PET-OMat-S (machine-learned potential) run on 3C-GaP finished: volume per atom = 20.9 Å³/atom; vs experimental value: volume = 20.24 Å³/atom (diffraction)
PBE run on Co (Fm-3m) finished: volume per atom = 10.9 Å³/atom; vs experimental value: volume = 11.13 Å³/atom (291 K, diffraction)